CrB2 (P63/mmc, #194) / PBE / volume 8 Å³ per atom; vs observed: CrB2 (P6/mmm): volume 7.82 Å³/atom (diffraction)
BaLaMn2O6 (Fm-3m), transition: Curie / PBE+U linear response, Monte Carlo / Curie temperature by linear response 535 K; vs observed: BaLaMn2O6 (A-site-ordered double perovskite, P4/mmm): Curie temperature 335 K (approximate)
CuCrCl4F (C2/c) / r2SCAN+U / volume 23 Å³ per atom
AgScSe2 (R3m) / HSE06 / calculated band gap 1.7 eV
Fe2CuLiS4 (P-1, #2) / r2SCAN / largest atomic moment 3.29 μB / magnetisation 0.00 T / lead of parallel spins over the best other order -405 meV per magnetic atom
CuFe3K2As4 (C222, #21) / r2SCAN+rVV10 / largest atomic moment 2.92 μB / magnetisation 0.00 T / size of the spin polarisation at Fermi level 0.0 % / lead of parallel spins over the best other order -281 meV per magnetic atom
Sr3BaSb2O (I4mm, #107) / r2SCAN / volume 32 Å³ per atom
Nb3TeI7 (P3m1, #156) / HSE06+D3 / formation energy -0.6 eV per atom
ScTe (Cmcm, #63) / PBE / density 4.70 g/cm³ / energy above competing phases 66 meV/atom / cohesive energy 4.38 eV/atom / states at Fermi level 0.87 per eV per atom; vs observed: ScTe (hexagonal, P63/mmc): density 5.65 g/cm³ (298 K)
FeLi2CsF6 (Imm2, #44) / r2SCAN+U / calculated least direct gap 4.13 eV
YAsOSe2 (P21/m, #11) / r2SCAN / magnetic moment 0.0 μB per atom
Fe3V2WO12 (Cc) / r2SCAN+U / magnetic moment 0.0 μB per atom
CuBiSe2 (R-3m, #166) / HSE06 / calculated least direct gap 1.01 eV
CeNi3Si2 (Cmmm) / r2SCAN / magnetic moment 0.0 μB per atom
ZrPtAl (P-62c) / r2SCAN / volume 18 Å³ per atom
tetragonal spinel Cr2CuO4 / r2SCAN+U / largest atomic moment 2.40 μB / magnetisation 0.82 T / lead of parallel spins over the best other order 17 meV per magnetic atom; vs observed: ordered moment 2.61 μB (for Cr, the total of its ferrimagnetic and antiferromagnetic components, at 2 K, by neutron diffraction, on a powder), saturation moment per atom 0.071 μB (tetragonally distorted normal spinel, approximate value)
TlCsSe (C2/m, #12) / r2SCAN+rVV10 / volume 37 Å³ per atom
NaNbO3 (R3c) / HSE06 / magnetic moment 0.0 μB per atom
NbRbF6 (Fm-3m, #225) / PBE / formation energy -3.2 eV per atom
SiP2 (Pmc21) / a learned potential, Reuss's bound at 300 K, on a structure that the potential relaxed and DFT didn't / Reuss bulk modulus at 300 K by a learned potential 24 GPa; vs observed: SiP2 (phase not stated): bulk modulus 128.4 GPa (298 K)
layered LiVO2 (R-3m) / HSE06 / calculated least direct gap 2.99 eV
Ta4TiSiC4 (P63mc, #186), without spin polarization / PBE / calculated band gap 0.0 eV
SnLi2Rb2O4 (C2/m, #12) / r2SCAN / density 4.99 g/cm³ / energy above competing phases 18 meV/atom / cohesive energy 3.97 eV/atom
Tl4CO3Cl2 (Amm2, #38) / HSE06 / calculated least direct gap 2.91 eV
Ga2Mg5 (Ibam, #72) / PBE / bulk modulus 44 GPa
AlMnFe2 (I4/mmm, #139) / r2SCAN / density 6.35 g/cm³ / cohesive energy 4.14 eV/atom / states at Fermi level 0.73 per eV per atom
Mo2VTiO6 (R3, #146) / r2SCAN+U+rVV10 / formation energy -2.4 eV per atom
Ni3K4O6 (C2/m, #12) / r2SCAN / volume 16 Å³ per atom
brucite-type FeO2H2, compare: mixture / LDA against the same mixture / energy in LDA above the mixture of its competing phases 216 meV per atom
Be7P2Se4 (P-4m2, #115) / r2SCAN / formation energy -0.7 eV per atom
ThTe2I2 (C2/m, #12) / r2SCAN+rVV10 / volume 40 Å³ per atom; vs observed: volume 39.44 Å³/atom (diffraction)
AlKC (P63/mmc, #194) / r2SCAN / volume 18 Å³ per atom